Calculated properties

r2SCAN gives NiPt (#10) a G of 89.6 GPa, a modulus of elasticity in tension of 237 GPa, a ν of 0.32, a ρ of 16 g/cm^3, a hydrostatic bulk modulus of 220 GPa and a universal elastic anisotropy (AU) of 0.74. r²SCAN+U predicts that 4H-SrMnO3 (#194) has a G of 81.5 GPa, a modulus of elasticity in tension of 205 GPa, a ν of 0.26, a ρ of 5.42 g/cm^3, a hydrostatic bulk modulus of 140 GPa and a universal elastic anisotropy (AU) of 0.27. Experimentally, it has a bulk modulus of 136 GPa (4-layer polytype, powder, compression in nitrogen medium to 40 GPa). r2SCAN gives ScPd5Al2 (#139) a G of 72.9 GPa, a modulus of elasticity in tension of 190 GPa, a ν of 0.30, a ρ of 8.77 g/cm^3, a hydrostatic bulk modulus of 162 GPa and a universal elastic anisotropy (AU) of 0.34. r2SCAN predicts that La2AuGa7 (#99) has a G of 34.6 GPa, a modulus of elasticity in tension of 90.7 GPa, a ν of 0.31, a ρ of 7.81 g/cm^3, a hydrostatic bulk modulus of 79.8 GPa and a universal elastic anisotropy (AU) of 0.80. r2SCAN gives Mn2CoSi (#47) a G of 98.6 GPa, a modulus of elasticity in tension of 237 GPa, a ν of 0.20, a ρ of 6.91 g/cm^3, a hydrostatic bulk modulus of 130 GPa and a universal elastic anisotropy (AU) of 1.0. r2SCAN gives CaPd2Au (#166) a G of 39.0 GPa, a modulus of elasticity in tension of 105 GPa, a ν of 0.34, a ρ of 9.78 g/cm^3, a hydrostatic bulk modulus of 112 GPa and a universal elastic anisotropy (AU) of 0.57. r2SCAN predicts that MnPd4Zn3 (Pmmm) has a G of 57.9 GPa, a modulus of elasticity in tension of 155 GPa, a ν of 0.33, a ρ of 9.90 g/cm^3, a hydrostatic bulk modulus of 155 GPa and a universal elastic anisotropy (AU) of 1.1. r²SCAN+rVV10 gives Sr2YScSe4 (#10) a G of 41.2 GPa, a modulus of elasticity in tension of 102 GPa, a ν of 0.24, a ρ of 5.09 g/cm^3, a hydrostatic bulk modulus of 65.1 GPa and a universal elastic anisotropy (AU) of 1.2. r²SCAN+rVV10 predicts that CaSnBi2 (#123) has a G of 13.4 GPa, a modulus of elasticity in tension of 36.6 GPa, a ν of 0.37, a ρ of 8.03 g/cm^3, a hydrostatic bulk modulus of 46.0 GPa and a universal elastic anisotropy (AU) of 3.8. r2SCAN gives Sr3MgAu3 (#12) a G of 17.1 GPa, a modulus of elasticity in tension of 45.0 GPa, a ν of 0.31, a ρ of 7.31 g/cm^3, a hydrostatic bulk modulus of 39.2 GPa and a universal elastic anisotropy (AU) of 0.69. r2SCAN predicts that LaMgAgSi2 (#119) has a G of 48.3 GPa, a modulus of elasticity in tension of 121 GPa, a ν of 0.25, a ρ of 5.32 g/cm^3, a hydrostatic bulk modulus of 80.8 GPa and a universal elastic anisotropy (AU) of 0.12. r2SCAN gives La4IrSn8 (#25) a G of 30.7 GPa, a modulus of elasticity in tension of 78.2 GPa, a ν of 0.27, a ρ of 7.59 g/cm^3, a hydrostatic bulk modulus of 55.6 GPa and a universal elastic anisotropy (AU) of 0.61. r2SCAN predicts that Ni2AuAl2 (P4/mbm) has a G of 63.6 GPa, a modulus of elasticity in tension of 169 GPa, a ν of 0.33, a ρ of 9.35 g/cm^3, a hydrostatic bulk modulus of 167 GPa and a universal elastic anisotropy (AU) of 0.05. r2SCAN predicts that half-Heusler MgPdSb (F-43m) has a G of 31.9 GPa, a modulus of elasticity in tension of 85.7 GPa, a ν of 0.34, a ρ of 6.72 g/cm^3, a hydrostatic bulk modulus of 90.6 GPa and a universal elastic anisotropy (AU) of 0.07. r2SCAN predicts that YAgAl (P-62m) has a G of 38.2 GPa, a modulus of elasticity in tension of 99.4 GPa, a ν of 0.30, a ρ of 5.82 g/cm^3, a hydrostatic bulk modulus of 83.5 GPa and a universal elastic anisotropy (AU) of 0.53. r²SCAN+U predicts that Mn7FeO10Cl3 (#225) has a G of 56.1 GPa, a modulus of elasticity in tension of 148 GPa, a ν of 0.32, a ρ of 4.13 g/cm^3, a hydrostatic bulk modulus of 136 GPa and a universal elastic anisotropy (AU) of 0.00. r²SCAN+U+rVV10 gives VF4 (#53) a G of 21.9 GPa, a modulus of elasticity in tension of 52.7 GPa, a ν of 0.20, a ρ of 3.48 g/cm^3, a hydrostatic bulk modulus of 19.8 GPa and a universal elastic anisotropy (AU) of 9.6. In the lab, VF4 (hexagonal) shows a density of 3150 kg/m³. r²SCAN+rVV10 predicts that Cs2KSmCl6 (Fm-3m) has a G of 8.8 GPa, a modulus of elasticity in tension of 23.0 GPa, a ν of 0.31, a ρ of 3.17 g/cm^3, a hydrostatic bulk modulus of 20.4 GPa and a universal elastic anisotropy (AU) of 4.8. r2SCAN gives Sr2MgAg4Ge3 (#115) a G of 25.2 GPa, a modulus of elasticity in tension of 66.5 GPa, a ν of 0.32, a ρ of 6.37 g/cm^3, a hydrostatic bulk modulus of 61.7 GPa and a universal elastic anisotropy (AU) of 0.30. r2SCAN predicts that Ti2MoPd (#123) has a G of 49.3 GPa, a modulus of elasticity in tension of 135 GPa, a ν of 0.37, a ρ of 7.92 g/cm^3, a hydrostatic bulk modulus of 173 GPa and a universal elastic anisotropy (AU) of 0.84. r2SCAN predicts that YZr3Zn4 (#166) has a G of 42.7 GPa, a modulus of elasticity in tension of 112 GPa, a ν of 0.31, a ρ of 6.72 g/cm^3, a hydrostatic bulk modulus of 98.1 GPa and a universal elastic anisotropy (AU) of 1.6. r2SCAN predicts that K2Nd2IrO7 (#167) has a G of 42.0 GPa, a modulus of elasticity in tension of 108 GPa, a ν of 0.29, a ρ of 6.29 g/cm^3, a hydrostatic bulk modulus of 84.3 GPa and a universal elastic anisotropy (AU) of 0.17. r2SCAN predicts that Nb4PdIn (#65) has a G of 59.6 GPa, a modulus of elasticity in tension of 160 GPa, a ν of 0.34, a ρ of 9.19 g/cm^3, a hydrostatic bulk modulus of 164 GPa and a universal elastic anisotropy (AU) of 0.36. r2SCAN predicts that CaNiGe (#129) has a G of 37.8 GPa, a modulus of elasticity in tension of 95.3 GPa, a ν of 0.26, a ρ of 4.98 g/cm^3, a hydrostatic bulk modulus of 65.8 GPa and a universal elastic anisotropy (AU) of 0.30. r2SCAN predicts that BaRhGe2 (#63) has a G of 31.3 GPa, a modulus of elasticity in tension of 82.9 GPa, a ν of 0.32, a ρ of 7.01 g/cm^3, a hydrostatic bulk modulus of 76.9 GPa and a universal elastic anisotropy (AU) of 0.30. r2SCAN predicts that Hf4C2TeSe (#187) has a G of 112 GPa, a modulus of elasticity in tension of 272 GPa, a ν of 0.21, a ρ of 11.7 g/cm^3, a hydrostatic bulk modulus of 159 GPa and a universal elastic anisotropy (AU) of 0.03. r2SCAN predicts that BaSrCaSeO6 (#216) has a G of 70.5 GPa, a modulus of elasticity in tension of 178 GPa, a ν of 0.27, a ρ of 5.48 g/cm^3, a hydrostatic bulk modulus of 127 GPa and a universal elastic anisotropy (AU) of 0.20. r2SCAN predicts that Y8BSe3S4 (R-3m) has a G of 55.1 GPa, a modulus of elasticity in tension of 136 GPa, a ν of 0.24, a ρ of 5.09 g/cm^3, a hydrostatic bulk modulus of 86.8 GPa and a universal elastic anisotropy (AU) of 0.69. r2SCAN predicts that TaCoIrZn (#216) has a G of 83.6 GPa, a modulus of elasticity in tension of 224 GPa, a ν of 0.34, a ρ of 14.7 g/cm^3, a hydrostatic bulk modulus of 230 GPa and a universal elastic anisotropy (AU) of 1.4. r²SCAN+rVV10 predicts that Ba2SrSnS4 (#74) has a G of 27.8 GPa, a modulus of elasticity in tension of 70.7 GPa, a ν of 0.27, a ρ of 4.33 g/cm^3, a hydrostatic bulk modulus of 51.6 GPa and a universal elastic anisotropy (AU) of 1.3. r2SCAN predicts that Zr6BCl14 (Cmce) has a G of 16.0 GPa, a modulus of elasticity in tension of 39.4 GPa, a ν of 0.23, a ρ of 3.30 g/cm^3, a hydrostatic bulk modulus of 24.0 GPa and a universal elastic anisotropy (AU) of 0.69. r²SCAN+rVV10 gives Ba4OBr6 (#186) a G of 12.5 GPa, a modulus of elasticity in tension of 33.0 GPa, a ν of 0.32, a ρ of 4.78 g/cm^3, a hydrostatic bulk modulus of 30.7 GPa and a universal elastic anisotropy (AU) of 0.07.